First-principles data

Formula; Space group; System; Theory; Remark; Result; observed
Na3Ba2SrP3 (sodium barium strontium phosphide); No. 38; -; PBE+D3; doubtful: the cell isn't fully relaxed; mean electron mass 0.22 m_e; -
GeO4Si(110) surface; No. 20; t_film = 5.0 Å; r2SCAN; -; electron affinity 3.77 eV; -
Sr3ZrTiRuO9; P3m1; -; PBEsol; -; "density of states within about 0.4 eV of the Fermi level 0.209 states/eV per atom; spin polarisation near the Fermi level -54.69 %; largest spin moment on one atom 1.027 μB"; -
Ge3N4; No. 220; carbon replacing nitrogen, on 1 of 16 sublattice sites; PBE+D3; -; "net spin moment of the cell 1 μB; largest spin moment on one atom 0.761 μB"; -
CGeSi2; No. 115; -; GFN1-xTB (tight binding); -; "density of states within about 0.4 eV of the Fermi level 0.112 states/eV per atom; highest zone-centre vibration of the computed cell 490.7 cm⁻¹"; -
D024 HfPd3; -; -; MACE-MPA-0 (machine-learned potential); -; energy of formation -0.87 eV/atom; formation enthalpy = -354 kJ/mol, or -0.9172 eV/atom (powder, direct synthesis calorimetry)
CdZnO2; -; (11-20) film, about 8 Å thick (on the ordered crystal's own axes), with Sn for the outermost Cd; LDA; -; ionization energy 5.63 eV; -
alpha-SSn; No. 62; two-dimensional (2D) nanosheet, 2-layer; r²SCAN+rVV10; -; electron affinity 3.31 eV; SSn (Pnma): electron affinity = 3.65 eV (single crystal, 300 K, XPS and IPES)
CoGa3; P42/mnm; (100) surface, 15.7 Å film; PBE; -; work function 4.49 eV; -
Mg4ZnO5 (magnesium zinc oxide); No. 71; -; PBEsol; -; "lattice constant a 2.990 Å; lattice constant b 4.223 Å; lattice constant c 14.93 Å"; -
SiSSe; P3m1; sheet, 3 layers; r²SCAN+rVV10; doubtful; electron affinity 5.70 eV; -
BaSr2Pt3Sb3 (barium strontium platinum antimonide); No. 155; -; r2SCAN; -; "density of states within about 0.4 eV of the Fermi level 0.489 states/eV per atom; highest zone-centre vibration of the computed cell 194.5 cm⁻¹; energy of mixing from BaPtSb and SrPtSb in the P-6m2 structure 12.59 meV/atom"; -
HfTi2N3; I4/mmm; neutral N vacancy (next to 4 Hf and 2 Ti), 30-atom cell, from the pure elements; PBE; -; defect formation energy 3.11 eV; -
double perovskite Cs2AgInF6; Fm-3m; -; HSE06@PBE; -; calculated band gap 4.03 eV; -
AsBiCd5P2Zn; No. 38; -; PET-OMat-S (machine-learned potential); -; elastic Debye temperature 167.4 K; -
InAlSb2 (indium aluminum antimonide); No. 156; (11-20) facet, t_film = 11.2 Å; PBEsol; -; electron affinity 3.98 eV; -